DFT results

Crystal, Symmetry, Case, observed, Functional, Remark, Result
Na2ZnSiS4, I-4, -, -, r2SCAN+rVV10, -, D_calc 2.58 g/cm³; energy relative to competing phases 20 meV atom⁻¹; cohesive energy of the solid 3.75 eV atom⁻¹
BaAgIn intermetallic, P-6m2, -, -, r2SCAN, -, formation energy per atom -0.41 eV atom⁻¹
Sr2Ge, P42/mnm, -, -, PBE, -, formation energy per atom -0.41 eV atom⁻¹
LiEuYF6 (lithium europium yttrium fluoride), P312, -, -, r2SCAN, -, V/N 15.3 Å³ per atom
CdClF, Pmn21, -, -, r2SCAN, -, net spin moment 0.00 μB per atom
Na2CrMn3P3 (sodium chromium manganese phosphide), C2/c, -, -, r2SCAN, -, net spin moment 0.00 μB per atom
CsTmZnTe3 (cesium thulium zinc telluride), Cmcm, -, -, r2SCAN+rVV10, 4f moments left out, net spin moment 0.00 μB per atom
CuPt3O6 (copper platinum oxide), Cmmm, -, -, r2SCAN, -, abs(P(E_F)) 45 %
PdSnF6, I4/m, transition: Néel, -, "r2SCAN linear response, mean field", -, T_N^MFA (linear response) 65 K
Ba2NdFeO5 (barium neodymium iron oxide), P21/m, -, -, r2SCAN+U, -, formation energy per atom -2.83 eV atom⁻¹
MgTeO4, P21/c, -, -, r2SCAN, -, V/N 11.2 Å³ per atom
KAu3S2 (potassium gold sulfide), P-3m1, -, -, DD-r2SCANH with spin-orbit coupling, -, E_g^dir − E_g (DD-r2SCANH) 0.47 eV
(SF2)(SOF2), P1, -, -, r2SCAN+D4, -, V/N 16.9 Å³ per atom
TiVBN, Cmcm, -, -, r2SCAN, -, shear modulus 212 GPa; Young's modulus 510 GPa
Lu4Hf3N4S6, Pm, -, -, HSE06, -, V/N 18.3 Å³ per atom
Ca2BiO2(AsO4), Cmc21, -, -, PBE, -, net spin moment 0.00 μB per atom
BaCe2EuO6 (barium cerium europium oxide), Pmc21, -, -, r2SCAN, -, formation energy per atom -3.44 eV atom⁻¹
TlInAl2Te4, I422, -, -, r2SCAN+rVV10, -, D_calc 5.99 g/cm³; cohesive energy of the solid 3.31 eV atom⁻¹
Cs2Rb2KF5 (cesium rubidium potassium fluoride), P42/m, -, -, HSE06, -, calculated VBM–CBM gap 7.31 eV
NaCuFe2O4, C2, -, -, r2SCAN, -, maximum local magnetic moment 3.46 Bohr magnetons; saturation magnetisation μ_0M_s 0.00 T; energy advantage of parallel spin alignment over the best alternative arrangement -408 meV per magnetic atom
OsCl5 (osmium chloride), C2/m, -, -, r2SCAN, -, "calculated smallest direct band-gap energy E_g,dir 1.00 eV"
ReO2 (rhenium oxide), I4/m, -, ReO2 (Pbcn): volume 10.41 Å³/atom (diffraction), r2SCAN, -, V/N 11.4 Å³ per atom
Ag3V2F14, C2/m, -, -, r2SCAN+U, -, D_calc 3.69 g/cm³
LiRu3Si2 (lithium ruthenium silicide), I4/mmm, -, -, "the learned potential PET-MAD, at its own relaxed structure and not DFT's", -, MLIP-relaxed volume 12.13 Å³ per atom; MLIP formation energy (MLIP-relaxed structures) -0.486 eV atom⁻¹; MLIP energy above competing phases (MLIP-relaxed structures) -16 meV atom⁻¹
RhSn4 intermetallic, I41/acd, -, -, r2SCAN, -, calculated VBM–CBM gap 0.00 eV
Co3InSnS2 (cobalt indium tin sulfide), R-3m, -, -, PBE, -, V/N 15.8 Å³ per atom
CaSm4Ni2B6, R-3m, -, -, r2SCAN, -, compression modulus 80 GPa
Ca3Mg5Si4 (calcium magnesium silicide), Pm, -, -, r2SCAN, -, net spin moment 0.00 μB per atom
V2O5 (vanadium oxide), C2221, -, -, r2SCAN, -, net spin moment 0.00 μB per atom
PdSbTe, P213, substrate: InSb(001), -, r2SCAN, -, in-plane strain for the best simple epitaxial match to (001)-oriented InSb 0.8 %; minimal coincident interface area (MCIA) with InSb(001) at 2% tolerance 43 Å²
CsPaF6 (cesium protactinium fluoride), Cmme, -, -, PBEsol, -, V/N 19.5 Å³ per atom
Rb2HgMnCl6 (rubidium mercury manganese chloride), Fm-3m, -, -, "PET-OMat, harmonic (on a structure that the potential relaxed and DFT didn't)", -, "lowest zone-center optical phonon frequency (MLIP, imaginary shown as negative) -43 cm^-1; MLIP highest zone-center phonon frequency without the non-analytical correction 224 cm^-1; lowest cell-doubling zone-boundary phonon frequency (MLIP, imaginary modes shown as negative) -42 cm^-1; imaginary soft-mode frequency from an ML potential (most negative value, 0 if none) -43 cm^-1; highest phonon frequency from a machine-learned interatomic potential 234 cm^-1; wavenumber of the octahedral tilting phonon calculated with a machine-learned force field (negative when imaginary) -43 cm^-1"